## zircon-type ScVO4 in I41/amd
evGW@r²SCAN results
calculated band gap: 5.51 eV
experimental value: optical gap = 3.49 eV (77 K, lowest band of the luminescence excitation spectrum)

## L12 PtCu₃
HSE06 hybrid DFT results
calculated band gap: 0.00 eV
experimental value: band gap = 0 eV (ordered L1_2, metallic, no gap)

## rhombohedral Nb1 Pd1 S2 in R3̄m, No. 166
DFT (PBEsol) results
calculated band gap: 0.00 eV

## triclinic As2 Be1 P1 Pb2 Sb1 Zn1 in P1, No. 1
optB86b-vdW results
calculated band gap: 0.00 eV

## Ca2Ta2O7 in Fd-3m
r2SCAN meta-GGA results
calculated band gap: 2.77 eV

## tetragonal Li2 O4 P1 Tl1 in I4̄2m, No. 121, -1.5% uniaxial strain along [100]
DFT (PBEsol) results
calculated band gap: 3.25 eV

## trigonal Al1 In1 N2 in P3m1, No. 156, +0.5% biaxial strain in the (11-20) plane
GW (G0W0 from r²SCAN) results
calculated band gap: 2.08 eV
experimental value: Al0.5In0.5N (alloy, wurtzite, P63mc): optical gap = 2.56 eV (film, sputtered on sapphire, degenerate n-type 10^20-10^21 cm-3, Burstein-Moss shifted)

## hexagonal As1 Au1 Ca1 in P6̄m2, No. 187, +1.5% uniaxial strain along [1-100]
HSE06 hybrid DFT results
calculated band gap: 0.00 eV

## tetragonal Ag1 Mg1 P1 in P4/nmm, No. 129
TPSS results
calculated band gap: 0.00 eV

## monoclinic B2 O4 Pt1 in C2/c, No. 15
r²SCANh results
calculated band gap: 0.46 eV

## Ba4PbO5 in I4
r2SCAN meta-GGA results
calculated band gap: 2.71 eV

## BrCl in Cm
DD-PBE0 results
calculated band gap: 3.59 eV